Within TPSS, Cl4F2K2Te (space group I4/mmm) is found to have an E_form of -1.64 eV per atom.

Within HSE, Au2HgSiS3Se (space group Cm) is found to have a calculated bandgap of 1.57 eV.

Hg2MgN4W (space group I-42m) was studied in r²SCAN, where its average volume per atom equals 15.0 Å³ per atom.

Within SevenNet-0 (machine-learned potential), MgPbSe3Sn (space group P2_1/m) is found to have a GH of 10.66 GPa, an E_VRH of 27.82 GPa, a ν (Hill average) of 0.304, an aggregate compressional wave velocity VP of 2.649 km s⁻¹, a polycrystalline transverse sound velocity of 1.405 km s⁻¹ and a θD from the mean sound velocity of 150.3 K.

Within GGA-PBEsol, Mn7Pt (space group P4/mmm) (remark: not the ground state; doubtful) is found to have a spectral reflectance at 589 nm of 69.00 %, a refractive index at a wavelength of 589 nm of 4.171, an extinction coefficient κ (λ = 589 nm) of 5.203, a refractive index at a wavelength of 193 nm of 1.053 and an extinction coefficient κ (λ = 193 nm) of 2.241.

B2 RuGa (space group Pm-3m) (+0.75% biaxial strain in the (001) plane) was studied in GGA-PBEsol, where its average volume per atom equals 13.5 Å³ per atom. Experimentally, unstrained RuGa (Pm-3m) has a volume of 13.64 Å³/atom (diffraction).

Within PET-MAD-S 1.6 (machine-learned potential), ordered Mg0.5Hg0.5Se0.5Te0.5 (space group Pmm2) is found to have a GH of 10.84 GPa, an E_VRH of 29.94 GPa, a ν (Hill average) of 0.381, an aggregate compressional wave velocity VP of 3.134 km s⁻¹, a polycrystalline transverse sound velocity of 1.374 km s⁻¹ and a θD from the mean sound velocity of 146.7 K.

Within rigid-ion Morse (force field), GeMg2O4 (space group I-42d) (-1.5% equibiaxial strain in (001)) is found to have an average volume per atom of 12.2 Å³ per atom. Experiment gives unstrained GeMg2O4 (Fd-3m) a volume of 10.01 Å³/atom (diffraction).